CeYCo₄Si₄ [C2/m, No. 12] by PET-OMat-S (machine-learned potential) (remark: without LO-TO splitting) → highest zone-center phonon 388 cm-1
Pb₃SSeTe [P3m1, No. 156] by DFT (LDA) (remark: without LO-TO splitting) → highest zone-center phonon 201 cm-1
CdZnO₂ [R3m, No. 160], -1% biaxial strain parallel to (0001) by DFT-PBEsol (remark: without LO-TO splitting) → highest zone-center phonon 571 cm-1
Mn₃SeO₆ [R3̄, No. 148] by CHGNet 0.3.0 (machine-learned potential) (remark: without LO-TO splitting) → highest zone-center phonon 558 cm-1
BaAl₂SnO₆ [P4/mmm, No. 123] by SevenNet-l3i5 (machine-learned potential) (remark: without LO-TO splitting) → highest zone-center phonon 826 cm-1
ZrPb₃ [I4/mmm, No. 139] by SevenNet-l3i5 (machine-learned potential) (remark: without LO-TO splitting) → highest zone-center phonon 88 cm-1
ScAlN₂ [R3̄m, No. 166] by DFT-PBEsol (remark: without LO-TO splitting) → highest zone-center phonon 680 cm-1
Pb₃Zr₂Se₇ [I4/mmm, No. 139] by PET-OMat-S (machine-learned potential) (remark: without LO-TO splitting) → highest zone-center phonon 237 cm-1
Co₄AgCu₃ [I4/mmm, No. 139] by SevenNet-l3i5 (machine-learned potential) (remark: without LO-TO splitting) → highest zone-center phonon 302 cm-1
Mg₂ZnO₃ [I4/mmm, No. 139], uniaxial [100] strain of -1.6% by SevenNet-0 (machine-learned potential) (remark: without LO-TO splitting) → highest zone-center phonon 546 cm-1
HgAl3 [P-6m2] by DFT (LDA) (remark: without LO-TO splitting) → highest zone-center phonon 314 cm-1
WCu [Pm3̄m, No. 221] by EAM (force field) (remark: without LO-TO splitting) → highest zone-center phonon 232 cm-1
alpha′-CoFe, -3.6% biaxial strain parallel to (001) by PET-OMat-S (machine-learned potential) (remark: without LO-TO splitting) → highest zone-center phonon 255 cm-1
VNiSi₄ [R3̄m, No. 166] by PET-OMat-S (machine-learned potential) (remark: without LO-TO splitting) → highest zone-center phonon 384 cm-1
CdPbSeTe [R3m] by MACE-MPA-0 (machine-learned potential) (remark: without LO-TO splitting) → highest zone-center phonon 118 cm-1
AgCu₂Sn [P3m1, No. 156] by PET-MAD-S 1.6 (machine-learned potential) (remark: without LO-TO splitting) → highest zone-center phonon 175 cm-1
SiGe [Ama2], +1.6% uniaxial strain along [100], other dimensions held by DFT-PBEsol (remark: without LO-TO splitting) → highest zone-center phonon 460 cm-1 [experimental value: Si0.5Ge0.5 (diamond-type random alloy, Fd-3m): highest zone-centre phonon = 490 cm⁻¹ (film, 300 K, Raman scattering)]
Ga₄PAs₃ [P4̄3m, No. 215] by DFT-r2SCAN (remark: without LO-TO splitting) → highest zone-center phonon 343 cm-1
purple plague (AuAl₂) [Fm3̄m, No. 225], uniaxial [001] strain of +1.5% by PET-OMat-S (machine-learned potential) (remark: without LO-TO splitting) → highest zone-center phonon 238 cm-1
TiW [Pm3̄m, No. 221], +1% biaxial strain parallel to (001) by DFT-PBE (remark: without LO-TO splitting) → highest zone-center phonon 239 cm-1
Mg4SSeTe2 [P-42m] by PET-OMat-S+D3(BJ) (machine-learned potential) (remark: without LO-TO splitting) → highest zone-center phonon 310 cm-1
TaNbW₂S₄Se₄ [P6̄m2, No. 187], -1.6% biaxial strain parallel to (0001) by PBE+D3(BJ) (remark: without LO-TO splitting) → highest zone-center phonon 416 cm-1
Ga₈P₅Bi₂Sb [R3m, No. 160] by PET-OMAD-S (machine-learned potential) (remark: without LO-TO splitting) → highest zone-center phonon 351 cm-1
YAlSe₃ [Pm3̄m, No. 221], under 2.5 GPa by SevenNet-l3i5 (machine-learned potential) (remark: without LO-TO splitting) → highest zone-center phonon 376 cm-1
α-quartz SiO₂, uniaxial [0001] strain of -2% by DFT-PBEsol (remark: without LO-TO splitting) → highest zone-center phonon 1136 cm-1 [experimental value: unstrained SiO2 (P3221): highest zone-centre phonon = 1157 cm⁻¹ (1.5 K, infrared reflectivity fit)]
Mn₃Fe₃Zr₂N₂ [P4̄m2, No. 115] by MACE-MPA-0 (machine-learned potential) (remark: without LO-TO splitting) → highest zone-center phonon 428 cm-1
Ta₄NbW₃C₄ [Pm, No. 6] by MACE-MPA-0 (machine-learned potential) (remark: without LO-TO splitting) → highest zone-center phonon 567 cm-1
La₂MnTiS₆ [Fm3̄m, No. 225] by MACE-MPA-0 (machine-learned potential) (remark: without LO-TO splitting) → highest zone-center phonon 365 cm-1
WSeTe, ultrathin sheet, biaxial strain ε_∥ = +1% by DFT-PBE (remark: without LO-TO splitting) → highest zone-center phonon 270 cm-1
cubic InAs [F4̄3m, No. 216], +1% biaxial strain parallel to (110) by DFT-PBE (remark: without LO-TO splitting) → highest zone-center phonon 198 cm-1 [experimental value: unstrained InAs (zinc blende, F-43m): highest zone-centre phonon = 218.7 cm⁻¹ (300 K, micro-Raman backscattering)]
YTiS₃ [Pm3̄m, No. 221] by PET-OMat-S (machine-learned potential) (remark: without LO-TO splitting) → highest zone-center phonon 445 cm-1
CSiO₄ [F4̄3m, No. 216] by DFT-PBEsol (remark: without LO-TO splitting) → highest zone-center phonon 1304 cm-1